Relaxed structures from a DFT study of diamond (Fd-3m) with Bi on 0.781% of the C sites (1.4×10²¹ cm⁻³); periodic array of neutral dopants, at the undoped r2SCAN lattice

They can include metastable forms, forms that only their symmetry keeps from distorting, and reference structures, such as a clean host or a free molecule. Many lattices were held, and may come from another functional.

A doped cell (1 Bi and 127 C atoms), relaxed in r2SCAN on the undoped crystal's lattice:
128
Lattice="0 7.1195 7.1195 7.1195 0 7.1195 7.1195 7.1195 0" pbc="T T T"
C 2.226 2.229 0.446
C 4.001 4.004 0.446
C 0.417 0.508 0.508
C 5.722 5.813 0.508
C 2.226 0.446 2.229
C 0.442 2.225 2.225
C 4.005 2.225 2.225
C 2.226 4.004 2.221
C 5.784 4.004 2.229
C 4.005 5.787 2.225
C 7.564 5.785 2.237
C 5.779 7.57 2.24
C 3.114 3.116 3.116
C 4.896 4.895 3.116
C 6.673 6.676 3.121
C 8.454 8.453 3.116
C 0.417 3.942 3.942
C 2.288 5.813 3.942
C 4.001 0.446 4.004
C 2.226 2.221 4.004
C 5.784 2.229 4.004
C 4.009 4.004 4.004
C 7.564 4.007 4.007
C 5.786 5.784 4.007
C 9.342 5.785 4.007
C 4.019 7.57 3.999
C 7.565 7.563 4.007
C 5.779 9.33 3.999
C 4.896 3.116 4.895
C 3.131 4.897 4.897
C 6.675 4.895 4.895
C 4.901 6.676 4.893
C 8.454 6.674 4.895
C 6.673 8.448 4.893
C 10.233 8.453 4.895
C 8.452 10.218 4.897
C 5.722 0.508 5.813
C 4.005 2.225 5.787
C 7.564 2.237 5.785
C 2.288 3.942 5.813
C 5.786 4.007 5.784
C 9.342 4.007 5.785
Bi 0.445 5.785 5.785
C 4.016 5.785 5.785
C 7.564 5.785 5.785
C 11.112 5.785 5.785
C 2.288 7.627 5.756
C 5.786 7.563 5.785
C 9.342 7.563 5.784
C 4.005 9.344 5.782
C 7.564 9.333 5.785
C 5.722 11.061 5.756
C 6.673 3.121 6.676
C 4.901 4.893 6.676
C 8.454 4.895 6.674
C 3.131 6.672 6.672
C 6.675 6.674 6.674
C 10.228 6.676 6.676
C 8.456 8.448 6.676
C 4.896 8.453 6.674
C 11.978 8.49 6.674
C 6.677 10.218 6.672
C 10.27 10.198 6.674
C 13.568 6.9 6.9
C 8.68 11.788 6.9
C 5.779 2.24 7.57
C 4.019 3.999 7.57
C 7.565 4.007 7.563
C 2.288 5.756 7.627
C 5.786 5.785 7.563
C 9.342 5.784 7.563
C 4.009 7.565 7.565
C 7.564 7.563 7.563
C 11.109 7.57 7.57
C 5.784 9.34 7.565
C 9.35 9.33 7.57
C 7.593 11.061 7.627
C 6.673 4.893 8.448
C 8.456 6.676 8.448
C 8.454 3.116 8.453
C 10.233 4.895 8.453
C 4.896 6.674 8.453
C 11.978 6.674 8.49
C 3.114 8.454 8.454
C 6.675 8.453 8.453
C 10.232 8.452 8.452
C 13.795 8.49 8.49
C 4.895 10.235 8.454
C 8.454 10.198 8.49
C 12.017 10.237 8.452
C 6.677 12.016 8.47
C 10.27 12.015 8.49
C 8.452 13.792 8.47
C 5.779 3.999 9.33
C 4.005 5.782 9.344
C 7.564 5.785 9.333
C 5.784 7.565 9.34
C 9.35 7.57 9.33
C 7.567 9.344 9.344
C 11.124 9.344 9.344
C 9.35 11.119 9.359
C 8.452 4.897 10.218
C 6.677 6.672 10.218
C 10.27 6.674 10.198
C 4.895 8.454 10.235
C 8.454 8.49 10.198
C 12.017 8.452 10.237
C 6.675 10.235 10.235
C 10.232 10.237 10.237
C 13.795 10.198 10.198
C 8.456 12.013 10.241
C 11.978 12.015 10.198
C 10.233 13.794 10.235
C 5.722 5.756 11.061
C 7.593 7.627 11.061
C 9.35 9.359 11.119
C 11.109 11.119 11.119
C 8.68 6.9 11.788
C 13.568 11.788 11.788
C 6.677 8.47 12.016
C 10.27 8.49 12.015
C 8.456 10.241 12.013
C 11.978 10.198 12.015
C 10.228 12.013 12.013
C 11.998 13.792 12.016
C 8.452 8.47 13.792
C 10.233 10.235 13.794
C 11.998 12.016 13.792
